Computed values

1. hexagonal diamond Si [P63/mmc]: DFT (r2SCAN) (remark: without LO-TO splitting) top optical phonon 514 cm-1; vs observed: highest zone-centre phonon 516 cm⁻¹ (4-layer polytype, powder, Raman at room temperature)
2. monoclinic FeNi2Pt [P2/m]: SevenNet-0 (machine-learned potential) bulk modulus 173 GPa
3. tetragonal O4TaTi [P-4m2], at 4 GPa: DFT-PBEsol lattice constant a 3.443 Å, lattice constant c 4.990 Å, density 8.219 g/cm³, mean distance to the nearest neighbour 1.975 Å, mean distance from the Ti site to its 4 nearest neighbours 1.984 Å
4. rhombohedral ordered In0.5Al1.5O3 [R3]: HSE06@PBE calculated band gap 5.42 eV
5. orthorhombic Pb4SeSnTe4 [Imm2]: GFN1-xTB (tight binding) (remark: without LO-TO splitting) top optical phonon 180 cm-1
6. monoclinic MoNbS4 [Cm]: GFN1-xTB (tight binding) (remark: doubtful: it relaxed to a cell whose proportions differ from the given one's by over 8%) density of states within about 0.2 eV of the Fermi level 0.791 states/eV per atom, shear modulus (Hill average) 18.20 GPa, Young's modulus (Hill average) 48.62 GPa, Poisson's ratio (Hill average) 0.336
7. cubic perovskite KSnI3 [Pm-3m], on the lattice of RbSnI3: GW (G₀W₀@PBE) calculated smallest direct gap 0.862 eV
8. W2SeTe3, sheet, +1.5% biaxial strain in its plane: PET-OMAD-S (machine-learned potential) energy relative to the unstrained cell 5.878 meV/atom, mean in-plane stress, positive in tension 1.752 N/m
9. rhombohedral Hf2N5Nb3 [R-3m]: DFT (r2SCAN) energy of formation -1.44 eV/atom
10. rhombohedral Al2Mg3O6 [R3m]: SevenNet-l3i5 (machine-learned potential) elastic constant C44 54.29 GPa, Poisson's ratio (Hill average) 0.345, longitudinal speed of sound in a polycrystal 8.521 km/s, transverse speed of sound in a polycrystal 4.142 km/s, elastic Debye temperature 627.4 K
11. orthorhombic C3GeSi3Sn [Pmm2]: DFT-PBE density of states within about 0.2 eV of the Fermi level 0.157 states/eV per atom
12. hexagonal ordered Ta0.25Nb0.75N [P-6m2]: DFT-PBE volume 10.9 Å³/atom
13. zinc-blende InAs [F-43m], -1% uniaxial strain along [111]: GFN1-xTB (tight binding) (remark: without LO-TO splitting) top optical phonon 230 cm-1; vs observed: unstrained InAs (F-43m): highest zone-centre phonon 221.8 cm⁻¹ (polycrystal, 295 K, micro-Raman)
14. beta-manganese dioxide [P42/mnm]: DFT (LDA) net moment 0.00 μB/atom
15. trigonal C2SiTa [P3m1]: DFT (LDA) energy of formation 0.11 eV/atom
16. trigonal AgBr4In [P3m1]: PBE+D3(BJ) density of states within about 0.2 eV of the Fermi level 0.930 states/eV per atom
17. Mg2GeO4 [P-3m1]: DFT-PBEsol hole mass (harmonic mean over directions) 4.243 m_e
18. cubic CSn7 [P-43m]: GFN1-xTB (tight binding) volume 28.1 Å³/atom
19. monoclinic ordered WTiSe0.5S0.5Te3 [Pm]: MACE-MPA-0 (machine-learned potential) (remark: doubtful: it includes the strain energy of another functional's geometry) energy of formation -0.47 eV/atom
20. rhombohedral ordered CdSe0.5Te0.5 [R3m], -1% equibiaxial strain in (0001): DFT-PBE lowest optical phonon at the zone centre (negative if imaginary) 30.92 cm⁻¹
21. hexagonal Na3As (sodium arsenide) [P63/mmc], lattice parameters set to Na3Sb values: DFT-PBEsol shear modulus (Hill average) 6.09 GPa, Young's modulus (Hill average) 15.54 GPa, elastic constant C11 19.67 GPa, elastic constant C12 12.82 GPa, elastic constant C13 1.54 GPa, elastic constant C33 32.78 GPa
22. rhombohedral Al2GaIn4Sb7 [R3m]: DFT-PBE volume 33.7 Å³/atom
23. Ni2GeO4 [Fd-3m], spins ferromagnetic: PBEsol+U net moment 0.57 μB/atom
24. SiTeTi, atomically thin sheet: DFT (r2SCAN) density of states within about 0.2 eV of the Fermi level 0.356 states/eV per atom
25. rhombohedral Mn2O4Y [R-3m]: DFT-PBE net moment 1.29 μB/atom
26. tetragonal ordered SrHf0.5Zr0.5O3 [P4/mmm]: WC energy of formation -3.50 eV/atom
27. triclinic AsNbO4 [P-1]: r2SCAN+D3(BJ)-ATM volume 13.5 Å³/atom
28. AlB3N2P2, atomically thin sheet: GFN1-xTB (tight binding) calculated smallest direct gap 1.538 eV
29. α-tin [Fd-3m], +1.5% biaxial strain parallel to (001), zero out-of-plane strain: PET-OMat-S (machine-learned potential) (remark: without LO-TO splitting) top optical phonon 172 cm-1; vs observed: Sn (alpha (diamond cubic), Fd-3m): highest zone-centre phonon 196.7 cm⁻¹ (film, 300 K, Raman mapping)
30. molybdomenite (lead selenite), under uniaxial strain of +0.5% in the [100] direction: PBE0@PBE calculated band gap 4.69 eV; vs observed: unstrained PbSeO3 (P21/m): band gap 3.17 eV
31. tetragonal Co6MoTa [P4/mmm], +3% equibiaxial strain in (001): DFT-PBE strain normal to the (001) plane -2.798 %
32. AlNbO4 [I-4m2]: DFT-PBEsol elastic Debye temperature 576.0 K